{"compound": "rock salt rubidium chloride", "method": "PBE0", "theoretical bandgap [eV]": 7.00, "observed": "band gap = 8.5 eV"}